First-principles data

HSE06 predicts that Cs12Ag5Bi6CuBr36 (space group C2/m) has a net magnetic moment μ of 0.00 μB/atom. r2SCAN predicts that melilite-type ZnSr<sub>2</sub>Ge<sub>2</sub>O<sub>7</sub> has a volume of 14.8 Å^3/atom. Experiment gives ZnSr2Ge2O7 (P-421m) a volume of 14.84 Å³/atom (diffraction). r2SCAN predicts that a neutral N vacancy in BeTiN2 (space group Pnma) (N-rich) has a formation energy of 3.33 eV. r2SCAN gives the (101) facet of Pd<sub>3</sub>LaSi (space group Imma) a surface energy of 1.21 J m-2.